DFT results

- LaPtGa$_2$Si in #107: r²SCAN volume 19.5 Å³/atom
- Cs$_2$HgBr$_3$Cl in #71: r2SCAN+rVV10 volume 37.4 Å³/atom
- Y$_5$C$_2$I$_9$ in #14: r2SCAN+rVV10 volume 33.7 Å³/atom; vs measured: volume = 33.67 Å³/atom (diffraction)
- K2TlAsCl6 in R3: r2SCAN+rVV10 volume 30.4 Å³/atom
- Zr$_2$Mn$_{12}$P$_7$ in #174: r²SCAN volume 13.1 Å³/atom
- InGaUBr6 in P-31c: r2SCAN+U volume 38.4 Å³/atom
- BaSrPt$_2$Sn$_4$ in #38: r²SCAN volume 26.5 Å³/atom
- YMnPaO$_6$ in #149: r2SCAN+U volume 12.8 Å³/atom
- NaGdPo$_2$ in #166: r2SCAN+rVV10 volume 33.8 Å³/atom
- CrMn$_6$SnN$_2$ in #123: r²SCAN volume 13.2 Å³/atom
- Ca2MgZn9 in R-3m: r²SCAN volume 17.7 Å³/atom
- BaAu$_2$Zn$_3$ in #12: r²SCAN volume 21.8 Å³/atom
- C18H14Cl2N2Pd in C2/c: r2SCAN+rVV10 volume 10.4 Å³/atom
- MnPt$_3$ in #194: r²SCAN volume 15.1 Å³/atom; vs measured: MnPt3 (Pm-3m): volume = 14.83 Å³/atom (diffraction)
- CaY2Te2Se2 in P2/m: r2SCAN+rVV10 volume 31.2 Å³/atom
- In$_9$SnTe$_6$ in #87: r2SCAN+rVV10 volume 30.0 Å³/atom